According to anisotropic Eliashberg theory in PBEsol, MoGaGe (space group Fdd2) has a superconducting transition temperature from anisotropic Eliashberg theory of 0.2 K.
According to r2SCAN+rVV10, MoPoSe$_2$ (space group P-6m2) has a volumetric mass density of 7.73 g/cc, a cohesive energy E$_c$ of 3.91 eV/atom and an electronic DOS g(E$_F$) of 0.342 per eV per atom.
At the DFT-PBEsol level, Ti$_3$NbCN$_3$ (space group R3m) shows a logarithmically averaged phonon energy ħω_log of 33.1 meV, a clean-limit London penetration depth of 41 nm, a clean-limit coherence length of 68 nm, a relative width of the superconducting gap distribution on the Fermi surface of 40 % and a λ⟨ω²⟩ of 1153 meV².
At the DFT-r2SCAN level, MoFeP$_2$ (space group P6$_3$/mmc) shows a photon-energy span of the hyperbolic band of 0.00 eV, a CIELAB chroma of 4, a L* of 72, an a* (+ red, − green) of 3, a CIELAB yellow-blue coordinate b* of -3 and a lowest of the three principal plasma energies of 2.03 eV.
At the r2SCAN+rVV10 level, BaPbBiSb (space group Pmmm) shows a formation energy of -0.55 eV/atom.
According to HSE06+D3, aluminium iodide (AlI$_3$) (space group R-3) has a mean atomic volume of 33.1 Å³ per atom. As measured, AlI3 (P21/c) has a volume of 41.17 Å³/atom (diffraction).
At the DFT-PBE level, La$_2$GeI$_2$ (space group P-3m1) shows a formation energy of -1.30 eV/atom.
According to r2SCAN with spin-orbit coupling, mercury(II) fluoride (HgF$_2$) (space group Fm-3m) has a spin-orbit split-off energy Δ$_{SO}$ (r2SCAN) of 0.483 eV, a spin splitting at the top of the valence band with the r2SCAN meta-GGA of 0.000 meV, a Rashba parameter at the VBM (r2SCAN) of 0.00 eV Å, a r2SCAN spin splitting at the conduction band minimum of 0.000 meV and an α$_R$ (CBM, r2SCAN) of 0.00 eV Å.
According to DFT-r2SCAN, RbCu$_4$Se$_3$ (space group P4/mmm) has a mean atomic volume of 20.1 Å³ per atom.
According to r2SCAN+rVV10, Cs2Ag2Cl (space group P4/mmm) has a total magnetic moment per atom of 0.00 μB per atom.
At the r2SCAN+rVV10 level, Li$_{15}$AgS$_8$ (space group F-43m) shows a volumetric mass density of 2.09 g/cc and a cohesive energy E$_c$ of 3.59 eV/atom.
At the rev-vdW-DF2 level, calcium iodide (CaI$_2$) (space group P-3m1) shows a formation energy of -1.67 eV/atom. Experimentally, CaI2 (P-3m1) has a formation enthalpy of -536.4 kJ/mol (quoted from a thermochemical compilation).
At the DFT-r2SCAN level, LiAl$_3$ (space group P4/mmm) shows a total magnetic moment per atom of 0.00 μB per atom.
At the r2SCAN+rVV10 level, SrBeI$_4$ (space group I4$_1$/a) shows an electron density-of-states effective mass of 1.80 m₀, a minimum directional electron effective mass of 0.54 m₀, a m*$_e$ along the heaviest axis of 1.40 m₀, an interband spacing to the next-higher band at the electron band edge of 0.71 eV, a DOS effective mass m$_d$* for holes of 3.82 m₀ and a minimum eigenvalue of the hole effective-mass tensor of 1.35 m₀.
According to DFT-r2SCAN, Li$_2$SeCl$_6$ (space group P-31m) has a formation energy of -1.06 eV/atom.
At the DFT-r2SCAN level, L12 Fe$_3$Ni (space group Pm-3m) shows a formation energy of 0.02 eV/atom.